Calculated properties

DFT (PBEsol) run on clinopyroxene CrLiGe2O6 (space group P21/c) finished: lattice constant a = 9.576 Å, lattice constant b = 8.673 Å, lattice constant c = 5.318 Å, cell angle β = 103.03 degrees [experiment: a = 9.792, b = 8.715, c = 5.335 Å (monoclinic pyroxene, low-temperature, 2 K, neutron powder diffraction, on the paper's own axes)]
rev-vdW-DF2 run on rhombohedral AlLaO3 finished: lattice constant a = 5.381 Å, lattice constant c = 13.123 Å [experiment: a = 3.792 Å (pseudocubic perovskite, single crystal, pseudocubic cell)]
AM05 run on T′-CuNd2O4 finished: lattice constant a = 3.924 Å, lattice constant c = 12.206 Å [experiment: a = 3.939 Å (CuNd2O4 type)]
OFR2 run on NiAs-type SnPt (space group P63/mmc) finished: lattice constant a = 4.122 Å, lattice constant c = 5.447 Å [experiment: a = 4.1, c = 5.43 Å (NiAs type)]
optB86b-vdW run on Mo2S3 (space group P21/m) finished: lattice constant a = 6.107 Å, lattice constant b = 3.187 Å, lattice constant c = 8.615 Å, cell angle β = 102.58 degrees
LAK run on spinel ZnGa2O4 (space group Fd-3m) finished: lattice constant a = 8.415 Å [experiment: a = 8.37 Å (spinel)]
r2SCAN+rVV10 run on ZnTmCsTe3 (space group Cmcm) finished: lattice constant a = 4.346 Å, lattice constant b = 16.742 Å, lattice constant c = 11.509 Å [experiment: a = 4.347, b = 16.712, c = 11.516 Å (153 K, diffraction, on the paper's own axes)]
r2SCAN+rVV10 run on EuB6 (space group Pm-3m) finished: lattice constant a = 4.145 Å [experiment: a = 4.19 Å (CaB6 type, neutron powder diffraction)]
r2SCAN+D4 run on gillespite (FeBaSi4O10) finished: lattice constant a = 7.520 Å, lattice constant c = 16.121 Å [experiment: a = 7.495, c = 16.05 Å (gillespite, X-ray diffraction)]
r2SCAN+D4 run on HgTe (space group F-43m) finished: lattice constant a = 6.543 Å [experiment: a = 6.453 Å]
DFT (r2SCAN) run on IrSb3 (space group Im-3) finished: lattice constant a = 9.331 Å [experiment: a = 9.25 Å (skutterudite)]
DFT (PBE) run on Ca2InNbO6 (space group P21/c) finished: lattice constant a = 5.558 Å, lattice constant b = 5.769 Å, lattice constant c = 9.747 Å, cell angle β = 124.90 degrees
DFT (PBE) run on marcasite-type RuAs2 (space group Pnnm) finished: lattice constant a = 5.487 Å, lattice constant b = 6.241 Å, lattice constant c = 3.011 Å [experiment: a = 5.428, b = 6.183, c = 2.969 Å (diffraction, on the paper's own axes)]
DFT (LDA) run on hcp Dy (space group P63/mmc) finished: lattice constant a = 3.465 Å, lattice constant c = 5.455 Å [experiment: a = 3.585, c = 5.659 Å (hcp, 293 K)]
hybrid DFT (HSE06) run on Co3LuB2 (space group P6/mmm) finished: lattice constant a = 5.037 Å, lattice constant c = 2.977 Å [experiment: a = 4.959, c = 3.035 Å (diffraction)]
r2SCAN+D4 run on In2Li2SiSe6 (space group Cc) finished: lattice constant a = 12.698 Å, lattice constant b = 7.387 Å, lattice constant c = 12.638 Å, cell angle β = 109.90 degrees [experiment: a = 12.621, b = 7.379, c = 12.58 Å (single crystal, 296 K, single-crystal diffraction, on the paper's own axes)]